crystal & space group & system & theory & result & measured \\
\hline
K4Co3O5 & P-1, #2 & - & PBE+U & cell parameter a 6.108 Å; length of lattice vector b 8.603 Å; lattice parameter c 9.023 Å & - \\
CsCl-type HfOs & - & -1% biaxial strain in the (111) plane & GGA-PBE & cell parameter a 3.243 Å; ρ_calc 17.96 g cm⁻³; ⟨dNN⟩ 2.796 Å; shortest bond length from Os to its first coordination sphere 2.796 Å; first-shell Os bond distance (max.) 2.844 Å; out-of-plane strain normal to (111) 0.904 % & unstrained HfOs (CsCl type, Pm-3m): a = 3.239 Å \\
Sn3Ge3Si2 & P3m1 & at 1.5 GPa & GGA-PBE & cell parameter a 4.181 Å; lattice parameter c 14.02 Å; ρ_calc 4.931 g cm⁻³; ⟨dNN⟩ 2.538 Å; shortest bond length from Sn to its first coordination sphere 2.604 Å; first-shell Sn bond distance (max.) 2.804 Å & - \\
Hf3SnO8 & Amm2, #38 & +2.4% biaxial strain in the (001) plane & LDA & cell parameter a 3.600 Å; length of lattice vector b 7.273 Å; lattice parameter c 10.19 Å; ρ_calc 9.736 g cm⁻³; ⟨dNN⟩ 2.056 Å; shortest bond length from Sn to its first coordination sphere 2.052 Å & - \\
Ba4FeVO8 & Cmmm, #65 & - & PBE+U & cell parameter a 5.704 Å; length of lattice vector b 13.30 Å; lattice parameter c 5.711 Å & - \\
Ag3CuNi2Sn2 & P-4m2, #115 & - & GGA-PBEsol & cell parameter a 4.176 Å; lattice parameter c 7.059 Å; ρ_calc 10.01 g cm⁻³; ⟨dNN⟩ 2.706 Å; shortest bond length from Sn to its first coordination sphere 2.678 Å; first-shell Sn bond distance (max.) 3.363 Å & - \\
Hf2Ti2C3N & R3m & - & GGA-PBE & cell parameter a 3.176 Å; lattice parameter c 30.88 Å; ρ_calc 9.282 g cm⁻³; ⟨dNN⟩ 2.215 Å; shortest bond length from N to its first coordination sphere 2.251 Å; first-shell N bond distance (max.) 2.265 Å & - \\
sphalerite zinc telluride & - & - & r²SCAN & cell parameter a 6.113 Å; ρ_calc 5.613 g cm⁻³; ⟨dNN⟩ 2.647 Å & a = 6.101 Å (powder, X-ray diffraction), density = 5.64 g/cm³ (300 K) \\
KCu2TaSe4 & Ama2, #40 & -2% biaxial strain in the (010) plane & r²SCAN & cell parameter a 7.592 Å; length of lattice vector b 19.44 Å; lattice parameter c 5.564 Å; ρ_calc 5.363 g cm⁻³; ⟨dNN⟩ 2.548 Å; shortest bond length from K to its first coordination sphere 3.452 Å & KCu2TaSe4 (Ama2): a = 7.662, b = 18.829, c = 5.66 Å (diffraction, on the paper's own axes) \\
In4GaAlP6 & Cm & +1.5% uniaxial strain along [100] & GGA-PBEsol & cell parameter a 17.95 Å; length of lattice vector b 4.028 Å; lattice parameter c 8.060 Å; ρ_calc 4.343 g cm⁻³; ⟨dNN⟩ 2.461 Å; shortest bond length from P to its first coordination sphere 2.394 Å & - \\
Sc5InN6 & C2/m, #12 & +1% biaxial strain in the (100) plane & GGA-PBEsol & cell parameter a 10.50 Å; length of lattice vector b 3.219 Å; lattice parameter c 9.093 Å; ρ_calc 5.080 g cm⁻³; ⟨dNN⟩ 2.223 Å; shortest bond length from Sc to its first coordination sphere 2.199 Å & - \\
Hf2ZrS3Se3 & - & two-dimensional structure & GGA-PBEsol & cell parameter a 3.664 Å; length of lattice vector b 19.01 Å; ⟨dNN⟩ 2.566 Å; distance between the outermost atomic planes 3.196 Å; shortest bond length from Hf to its first coordination sphere 2.510 Å; first-shell Hf bond distance (max.) 2.669 Å & - \\
AlInGa4As6 & Cm & +1.2% biaxial strain in the (001) plane & GGA-PBEsol & cell parameter a 7.105 Å; length of lattice vector b 12.31 Å; lattice parameter c 6.993 Å; ρ_calc 5.026 g cm⁻³; ⟨dNN⟩ 2.471 Å; shortest bond length from Al to its first coordination sphere 2.451 Å & - \\
ordered Ge0.7Si0.3 & R3m, #160 & at 1 GPa & GGA-PBE & cell parameter a 3.985 Å; lattice parameter c 48.75 Å; ρ_calc 4.404 g cm⁻³; ⟨dNN⟩ 2.420 Å; shortest bond length from Ge to its first coordination sphere 2.416 Å; first-shell Ge bond distance (max.) 2.480 Å & - \\
CdZnS2 & P3m1 & - & GGA-PBEsol & cell parameter a 3.937 Å; lattice parameter c 26.13 Å; ρ_calc 4.580 g cm⁻³; ⟨dNN⟩ 2.382 Å; shortest bond length from Zn to its first coordination sphere 2.315 Å; first-shell Zn bond distance (max.) 2.381 Å & - \\
TiTaRu2 & P4/mmm, #123 & +1% biaxial strain in the (001) plane & r²SCAN & cell parameter a 3.126 Å; lattice parameter c 6.208 Å; ρ_calc 11.80 g cm⁻³; ⟨dNN⟩ 2.690 Å; shortest bond length from Ru to its first coordination sphere 2.679 Å; first-shell Ru bond distance (max.) 3.182 Å & - \\
beta-cristobalite silica & I-42d, #122 & +0.5% biaxial strain in the (001) plane & GGA-PBE & cell parameter a 5.067 Å; lattice parameter c 7.369 Å; ρ_calc 2.110 g cm⁻³; ⟨dNN⟩ 1.626 Å; shortest bond length from Si to its first coordination sphere 1.626 Å; first-shell Si bond distance (max.) 1.626 Å & unstrained SiO2 (α): density = 2.6 g/cm³; unstrained SiO2 (β-cristobalite, I-42d): a = 5.07, c = 7.17 Å \\
TaVN2 & P-6m2, #187 & - & r²SCAN & cell parameter a 2.857 Å; lattice parameter c 5.524 Å; ρ_calc 11.05 g cm⁻³; ⟨dNN⟩ 2.128 Å; shortest bond length from N to its first coordination sphere 2.103 Å; first-shell N bond distance (max.) 2.201 Å & - \\
La2Fe9Co3P7 & P-6, #174 & - & GGA-PBE & cell parameter a 9.083 Å; lattice parameter c 3.672 Å & - \\
CsBiRe2O8 & P-3m1, #164 & +1.5% biaxial strain in the (0001) plane & r²SCAN & cell parameter a 6.003 Å; lattice parameter c 8.530 Å; ρ_calc 5.253 g cm⁻³; ⟨dNN⟩ 1.943 Å; shortest bond length from O to its first coordination sphere 1.742 Å; first-shell O bond distance (max.) 1.791 Å & - \\
MoCoSi & F-43m, #216 & - & GGA-PBE & cell parameter a 5.546 Å; ρ_calc 7.124 g cm⁻³; ⟨dNN⟩ 2.401 Å & - \\
NbSi3C2Ge2 & P3m1, #156 & - & rev-vdW-DF2 & cell parameter a 3.017 Å; lattice parameter c 15.25 Å; ρ_calc 4.784 g cm⁻³; ⟨dNN⟩ 2.143 Å & - \\
KCo2In9 & P6/mmm & - & GGA-PBE & cell parameter a 8.866 Å; lattice parameter c 4.293 Å & a = 8.791, c = 4.236 Å (293 K, diffraction) \\
cubic perovskite SrNbO3 & Pm-3m & +1.6% uniaxial strain along [111] & GGA-PBEsol & cell parameter a 4.025 Å; ρ_calc 5.823 g cm⁻³; ⟨dNN⟩ 2.175 Å; shortest bond length from O to its first coordination sphere 2.012 Å; first-shell O bond distance (max.) 2.012 Å; mean lateral strain ε_lat -0.573 % & unstrained SrNbO3 (cubic perovskite, Pm-3m): a = 4.023 Å \\